Q: What does Boltzmann equation in r2SCAN+rVV10 give for SnGeO4 (#65) (temperature: 300)?
A: The κl,avg (300 K, phonon BTE, r2SCAN) is 34.07 W/m·K, the smallest principal value of the lattice thermal conductivity tensor at room temperature from r²SCAN with van der Waals interactions is 26.7 W/m·K, the κph anisotropy ratio (max/min, 300 K, r2SCAN-BTE) is 1.47, the mean fractional phonon linewidth at room temperature from r²SCAN Boltzmann transport calculations is 1.00 % and the relative coherence contribution to the lattice thermal conductivity at room temperature (BTE, r2SCAN) is 1.00 %.

Q: What does Boltzmann equation in r2SCAN+rVV10 give for Sb2Te3 (#62) (temperature: 300)?
A: The κl,avg (300 K, phonon BTE, r2SCAN) is 0.89 W/m·K, the mean fractional phonon linewidth at room temperature from r²SCAN Boltzmann transport calculations is 3.01 % and the relative coherence contribution to the lattice thermal conductivity at room temperature (BTE, r2SCAN) is 14.93 %.
In experiments on Sb2Te3 (R-3m), the thermal conductivity is 0.024 W/(cm K) (298 K, lattice part).

Q: What does Boltzmann equation in r2SCAN+rVV10 give for Rh3BiS6 (#163) (temperature: 300)?
A: The κl,avg (300 K, phonon BTE, r2SCAN) is 6.68 W/m·K, the smallest principal value of the lattice thermal conductivity tensor at room temperature from the Boltzmann transport equation with r²SCAN is 2.75 W/m·K, the κph anisotropy ratio (max/min, 300 K, r2SCAN-BTE) is 3.15 and the mean fractional phonon linewidth at room temperature from r²SCAN Boltzmann transport calculations is 0.91 %.

Q: What does Boltzmann equation in r2SCAN give for CuFeSe2 (P-4m2) (temperature: 300) (remark: without scattering by spins)?
A: The κl,avg (300 K, phonon BTE, r2SCAN) is 8.33 W/m·K, the smallest principal value of the lattice thermal conductivity tensor at room temperature from the Boltzmann transport equation with r²SCAN is 7.52 W/m·K and the κph anisotropy ratio (max/min, 300 K, r2SCAN-BTE) is 1.16.

Task: estimate the Boltzmann equation in r2SCAN result for thortveitite (Sc2Si2O7) (#12) (temperature: 300).
Answer: κl,avg (300 K, phonon BTE, r2SCAN) 10.05 W/m·K, smallest principal value of the lattice thermal conductivity tensor at room temperature from the Boltzmann transport equation with r²SCAN 8.83 W/m·K, κph anisotropy ratio (max/min, 300 K, r2SCAN-BTE) 1.29, mean fractional phonon linewidth at room temperature from r²SCAN Boltzmann transport calculations 1.75 % and relative coherence contribution to the lattice thermal conductivity at room temperature (BTE, r2SCAN) 4.11 %
Measurements on it find a thermal conductivity of 9.3 W/(m K) (polycrystal, 295 K, steady-state thermoreflectance).

Q: What does Boltzmann equation in r2SCAN+rVV10 give for CuAg3Si2Te6 (#1) (temperature: 300)?
A: The κl,avg (300 K, phonon BTE, r2SCAN) is 0.53 W/m·K, the smallest principal value of the lattice thermal conductivity tensor at room temperature from the Boltzmann transport equation with r²SCAN is 0.47 W/m·K, the κph anisotropy ratio (max/min, 300 K, r2SCAN-BTE) is 1.27, the mean fractional phonon linewidth at room temperature from r²SCAN Boltzmann transport calculations is 6.44 % and the relative coherence contribution to the lattice thermal conductivity at room temperature (BTE, r2SCAN) is 24.25 %.

Q: What does Boltzmann equation in r2SCAN give for Mg6LuKS8 (#164) (temperature: 300)?
A: The κl,avg (300 K, phonon BTE, r2SCAN) is 9.78 W/m·K, the smallest principal value of the lattice thermal conductivity tensor at room temperature calculated with the r²SCAN functional is 2.51 W/m·K, the lattice thermal conductivity anisotropy κ_max/κ_min at room temperature (r2SCAN) is 5.3, the mean fractional phonon linewidth ⟨Γ/ω⟩ at room temperature from r²SCAN is 0.9 % and the relative coherence contribution to the lattice thermal conductivity at room temperature (BTE, r2SCAN) is 2.00 %.

Task: estimate the Boltzmann equation in r2SCAN result for ZrSn2O6 (Pbcn) (temperature: 300).
Answer: κl,avg (300 K, phonon BTE, r2SCAN) 12.17 W/m·K, smallest principal value of the lattice thermal conductivity tensor at room temperature from the Boltzmann transport equation with r²SCAN 11.04 W/m·K, κph anisotropy ratio (max/min, 300 K, r2SCAN-BTE) 1.24, mean fractional phonon linewidth at room temperature from r²SCAN Boltzmann transport calculations 1.10 % and relative coherence contribution to the lattice thermal conductivity at room temperature (BTE, r2SCAN) 5.00 %

Task: estimate the Boltzmann equation in r2SCAN+rVV10 result for ScSiTe3 (#148) (temperature: 300).
Answer: κl,avg (300 K, phonon BTE, r2SCAN) 4.71 W/m·K, smallest principal value of the lattice thermal conductivity tensor at room temperature from the Boltzmann transport equation with r²SCAN 1.13 W/m·K, κph anisotropy ratio (max/min, 300 K, r2SCAN-BTE) 5.77, mean fractional phonon linewidth at room temperature from r²SCAN Boltzmann transport calculations 1.00 % and relative coherence contribution to the lattice thermal conductivity at room temperature (BTE, r2SCAN) 1.67 %

Q: What does Boltzmann equation in r2SCAN give for CoSrN (#123) (temperature: 300) (remark: without scattering by electrons or spins)?
A: The κl,avg (300 K, phonon BTE, r2SCAN) is 41.44 W/m·K, the smallest principal value of the lattice thermal conductivity tensor at room temperature calculated with the r²SCAN functional is 16.69 W/m·K and the lattice thermal conductivity anisotropy κ_max/κ_min at room temperature (r2SCAN) is 5.4.

Task: estimate the Boltzmann equation in r2SCAN result for Be2B2O5 (#46) (temperature: 300).
Answer: κl,avg (300 K, phonon BTE, r2SCAN) 19.08 W/m·K, smallest principal value of the lattice thermal conductivity tensor at room temperature calculated with the r²SCAN functional 9.80 W/m·K, κph anisotropy ratio (max/min, 300 K, r2SCAN-BTE) 2.89, mean fractional phonon linewidth at room temperature from r²SCAN Boltzmann transport calculations 1.51 % and relative coherence contribution to the lattice thermal conductivity at room temperature (BTE, r2SCAN) 2.41 %

Q: What does Boltzmann equation in r2SCAN give for MgPaCSb (#129) (temperature: 300)?
A: The κl,avg (300 K, phonon BTE, r2SCAN) is 6.63 W/m·K, the smallest principal value of the lattice thermal conductivity tensor at room temperature calculated with the r²SCAN functional is 2.23 W/m·K, the lattice thermal conductivity anisotropy κ_max/κ_min at room temperature (r2SCAN) is 4, the mean fractional phonon linewidth ⟨Γ/ω⟩ at room temperature from r²SCAN is 1.4 % and the relative coherence contribution to the lattice thermal conductivity at room temperature (BTE, r2SCAN) is 1.70 %.

Task: estimate the Boltzmann equation in r2SCAN+rVV10 result for MgGeN2 (#122) (temperature: 300).
Answer: κl,avg (300 K, phonon BTE, r2SCAN) 68.70 W/m·K, smallest principal value of the lattice thermal conductivity tensor at room temperature from r²SCAN with van der Waals interactions 66.8 W/m·K, κph anisotropy ratio (max/min, 300 K, r2SCAN-BTE) 1.08, mean fractional phonon linewidth at room temperature from r²SCAN Boltzmann transport calculations 0.36 % and relative coherence contribution to the lattice thermal conductivity at room temperature (BTE, r2SCAN) 0.53 %

Q: What does Boltzmann equation in r2SCAN give for theta-Al2O3 (temperature: 300)?
A: The κl,avg (300 K, phonon BTE, r2SCAN) is 37.88 W/m·K, the smallest principal value of the lattice thermal conductivity tensor at room temperature from the Boltzmann transport equation with r²SCAN is 28.17 W/m·K, the κph anisotropy ratio (max/min, 300 K, r2SCAN-BTE) is 1.76, the mean fractional phonon linewidth at room temperature from r²SCAN Boltzmann transport calculations is 0.71 % and the relative coherence contribution to the lattice thermal conductivity at room temperature (BTE, r2SCAN) is 1.17 %.
Experimentally, Al2O3 (α, R-3c) has a thermal conductivity of 40 W/(m K) (approximate).

Q: What does Boltzmann equation in r2SCAN give for Ge3Te4S2 (#43) (temperature: 300)?
A: The κl,avg (300 K, phonon BTE, r2SCAN) is 0.29 W/m·K, the smallest principal value of the lattice thermal conductivity tensor at room temperature from the Boltzmann transport equation with r²SCAN is 0.21 W/m·K, the κph anisotropy ratio (max/min, 300 K, r2SCAN-BTE) is 1.90, the mean fractional phonon linewidth ⟨Γ/ω⟩ at room temperature from r²SCAN is 5.2 % and the off-diagonal share of κ_lat at room temperature with the r2SCAN meta-GGA is 36 %.

Task: estimate the Boltzmann equation in r2SCAN+rVV10 result for In27Rb8Sb19 (#146) (temperature: 300).
Answer: κl,avg (300 K, phonon BTE, r2SCAN) 0.42 W/m·K, smallest principal value of the lattice thermal conductivity tensor at room temperature from the Boltzmann transport equation with r²SCAN 0.42 W/m·K, κph anisotropy ratio (max/min, 300 K, r2SCAN-BTE) 1.03, mean fractional phonon linewidth ⟨Γ/ω⟩ at room temperature from vdW-corrected r²SCAN 4.4 % and proportion of κ_lat due to interband phonon tunnelling at room temperature (r2SCAN with vdW interactions) 35 %